crystal & symmetry & method & remark & formation energy from the elements [eV/atom] & experiment \\
\hline
Y4ZnSe7 & Cm, monoclinic & DFT (r2SCAN) & - & -1.89 & - \\
Mg2LaYSc2Pt4 & C222 & hybrid DFT (HSE06) & - & -1.08 & - \\
Ti4GeSi7 & P4mm, tetragonal & hybrid DFT (HSE06) & - & -0.32 & - \\
Ni5Si & Cmmm & DFT (LDA) & - & -0.36 & - \\
K3VSe4 & I-43m & DFT (LDA) & - & -1.02 & - \\
Pt5TiP & P4/mmm, tetragonal & mBEEF & - & -0.77 & - \\
Ir2SrBaGe6 & Amm2, orthorhombic & DFT (LDA) & - & -0.59 & - \\
RhMoNbTa & P4mm, tetragonal & SCAN & - & -0.32 & - \\
BiLi2Cs & Pmmn, orthorhombic & hybrid DFT (HSE06) & - & -0.58 & - \\
Ti2Si & I4/mcm & RPA@r2SCAN & - & -0.65 & - \\
InAg2Ti & P4mm, tetragonal & DFT (r2SCAN) & - & -0.04 & - \\
InZrSc & I4mm, tetragonal & N12 & - & -0.28 & - \\
CaYIr2Ga & Imm2 & DFT (PBEsol) & - & -0.68 & - \\
Bi3Al2Ga3Sb2 & C2, monoclinic & DFT (r2SCAN) & - & -0.10 & - \\
TiAg2MgS4 & I-42m, tetragonal & SevenNet-l3i5 (machine-learned potential) & - & -0.84 & - \\
VCa2N3 & C2/c, monoclinic & PET-OMat-S+D3(BJ) (machine-learned potential) & - & -1.17 & - \\
AgCu2Ru3 & P3m1, trigonal & r2SCAN+rVV10 & - & 0.28 & - \\
MgBeGe2As4 & I-4 & DFT (r2SCAN) & - & -0.27 & - \\
Cd2Hg2SSe3 & P3m1 & DFT (r2SCAN) & - & -0.51 & - \\
In2Ag6CaSr3 & Pm, monoclinic & PET-OMat-S (machine-learned potential) & - & -0.34 & - \\
CuPt2B & Imma, orthorhombic & PET-MAD-S 1.6 (machine-learned potential) & - & -0.08 & - \\
Mg2Cd4Se5Te & Cm, monoclinic & hybrid DFT (HSE06) & - & -0.92 & - \\
FeP4 & C2221 & DFT (PBEsol) & - & -0.50 & - \\
ScPOTeSe2 & P1, triclinic & hybrid DFT (HSE06) & - & -1.11 & - \\
ScBiSe & I4/mmm & PET-OMat-S (machine-learned potential) & - & -0.85 & - \\
scheelite-type MoCaO4 & I41/a, tetragonal & LAK & doubtful: it includes the strain energy of another functional's geometry & -2.88 & formation enthalpy = -1546 kJ/mol (298 K, Kubaschewski's thermochemical tables) \\
Be2Cd2SSe3 & P3m1, trigonal & hybrid DFT (HSE06) & - & -0.76 & - \\
TaSi4GeC4 & Cm & DFT (PBEsol) & - & 0.12 & - \\
Nb2AlC & R3m & RPA@r2SCAN & - & -0.59 & - \\
MgPb4S3Se2 & I4mm, tetragonal & LAK & doubtful: it includes the strain energy of another functional's geometry & -0.82 & - \\
Ga3SbNAs3 & Pmm2 & PET-OMat-S (machine-learned potential) & - & 0.06 & - \\
Pd2MgSb & Fm-3m, cubic & hybrid DFT (HSE06) & doubtful: it includes the strain energy of another functional's geometry & -0.80 & - \\